YScO<sub>4</sub> [Cm] was studied in r2SCAN (remark: without LO-TO splitting), where its maximum zone-center phonon frequency (no LO-TO splitting) equals 905 cm⁻¹. Ti<sub>2</sub>Ca<sub>3</sub>O<sub>7</sub> [Cmc2<sub>1</sub>] was studied in r2SCAN (remark: without LO-TO splitting), where its maximum zone-center phonon frequency (no LO-TO splitting) equals 805 cm⁻¹. Within r2SCAN, alpha′-gallium sesquisulfide [Cc] (remark: without LO-TO splitting) is found to have a maximum zone-center phonon frequency (no LO-TO splitting) of 400 cm⁻¹. Experiment gives it a highest zone-centre phonon of 407 cm⁻¹ (powder, Raman scattering). Zr3GeO8 [I-42m] was studied in HSE06 (remark: without LO-TO splitting), where its maximum zone-center phonon frequency (no LO-TO splitting) equals 777 cm⁻¹. Within r2SCAN, Ti4SnO10 [P-1] (remark: without LO-TO splitting) is found to have a maximum zone-center phonon frequency (no LO-TO splitting) of 802 cm⁻¹. Within r2SCAN, grossite CA2 (remark: without LO-TO splitting) is found to have a maximum zone-center phonon frequency (no LO-TO splitting) of 945 cm⁻¹. lanthanum yttriate [Ibca] was studied in HSE06 (remark: without LO-TO splitting), where its maximum zone-center phonon frequency (no LO-TO splitting) equals 565 cm⁻¹. Within r2SCAN, HfSnO4 [Cmmm] (remark: without LO-TO splitting) is found to have a maximum zone-center phonon frequency (no LO-TO splitting) of 778 cm⁻¹.